| crystal | symmetry | method | remark | magnetization M [μ_B/atom] | experiment |
|---|---|---|---|---|---|
| Ta2Mn3O8 | I4_1/a | r²SCAN0 | in its own antiferromagnetic order | 0.0 | - |
| rutile MnF2 | P4_2/mnm | vdW-DF3-opt2 | in its own antiferromagnetic order | 0.0 | - |
| CoB | Pnma | PBE0 | - | 0.0 | - |
| Mn2SiO4 | Pnma | r²SCAN+rVV10 | in its own antiferromagnetic order | 0.0 | - |
| A15 Nb3Ge | Pm-3n | optB86b-vdW | - | 0.0 | - |
| AgTlSe2 | P-31m | vdW-DF3-opt2 | - | 0.0 | - |
| NiSO4·H2O | C2/c | r²SCANh | in its own antiferromagnetic order | 0.0 | - |
| TiOCl | Pmmn | PBE+D3 | - | 0.0 | - |
| thiospinel Cr2MnS4 | - | vdW-DF2 | - | 0.1 | saturation moment per atom 0.1757 μB (single crystal, 1.8 K, SQUID magnetometry) |
| Ca3Fe2Si3O12 | Ia-3d | PBE+D3 | in its own antiferromagnetic order | 0.0 | - |
| Er | P6_3/mmc | PBE+D3 | 4f moments left out | 0.0 | saturation moment per atom 9.1 μB (low-temperature saturation magnetization) |
| Fe2(SeO3)3 | P63/m | GGA-PBEsol | in its own antiferromagnetic order | 0.0 | - |
| lacunar spinel V4GaS8 | F-43m | optB86b-vdW | - | 0.1 | saturation moment per atom 0.062 μB |
| Mo2Hf | Fd-3m | r²SCAN-L | - | 0.0 | - |
| Ni2YB2C | I4/mmm | HSEsol | - | 0.0 | - |
| Fe2BP3O12 | P6_3/m | r²SCAN | in its own antiferromagnetic order | 0.0 | - |
| hexagonal Pd2Ge | P-62m | r²SCAN | - | 0.0 | - |
| Fe2SiO4 | Pnma | r²SCAN+U | in its own antiferromagnetic order | 0.0 | - |
| CsCl-type RhY | - | HSE | - | 0.1 | - |
| Cr2N | P-31m | r²SCAN+D4 | in its own antiferromagnetic order | 0.0 | - |
| Yb2Ni12P7 | P-6 | HSEsol | - | 0.1 | - |
| Cs | Im-3m | LAK | - | 0.2 | - |
| haydeeite (Cu3MgO6H6Cl2) | - | rev-vdW-DF2 | - | 0.2 | - |
| CeRh3 | Pm-3m | AM05 | - | 0.0 | - |